Calculated properties

[r2SCAN] Rb₂KCo₂O₄ in Fdd2: largest spin moment on one atom = 2.790 μB
[PBEsol] InAlPAs in Pmm2 (remark: without LO-TO splitting): top optical phonon = 399 cm-1
[PET-OMat-S+D3(BJ) (machine-learned potential)] YScGaN₃ in P3m1, -0.75% (0001) biaxial strain: energy relative to the unstrained cell = 1.637 meV/atom, mean in-plane stress, positive in tension = -3.124 GPa
[MACE-MPA-0 (machine-learned potential)] palmierite-type Sr₃V₂O₈, -1.2% axial strain in the [0001] direction: energy relative to the unstrained cell = 0.961 meV/atom, uniaxial stress, positive in tension = -1.751 GPa
[rev-vdW-DF2] gamma-GeTe in Pnma: bulk modulus = 29 GPa; vs lab value: GeTe (R3m): bulk modulus 35 GPa (synchrotron powder XRD in a diamond anvil cell)
[PBEsol] NbV₂In in Ama2, -0.75% (001) biaxial strain: density of states within about 0.2 eV of the Fermi level = 1.236 states/eV per atom
[r2SCAN] Au₆AsPO₈ in P23 (remark: doubtful): density of states within about 0.4 eV of the Fermi level = 0.234 states/eV per atom
[PET-MAD-S 1.6 (machine-learned potential)] PdPtSbCd in P3m1: lowest optical phonon at the zone centre (negative if imaginary) = 102.3 cm⁻¹
[PBEsol] FeCr2O4 in Fd-3m, +1% biaxial strain in the (001) plane (remark: doubtful): density of states within about 0.4 eV of the Fermi level = 0.451 states/eV per atom, spin polarisation near the Fermi level = 87.11 %
[LDA] LaYSc2O6 in Cm, +2% biaxial strain in the (001) plane, other dimensions held: mean electron mass = 1.47 m_e
[PBEsol] Rb₂HgF₄ in I4/mmm: calculated smallest direct gap = 3.337 eV
[LAK] La₂ScAlO₆ in P4/mmm: calculated smallest direct gap = 3.513 eV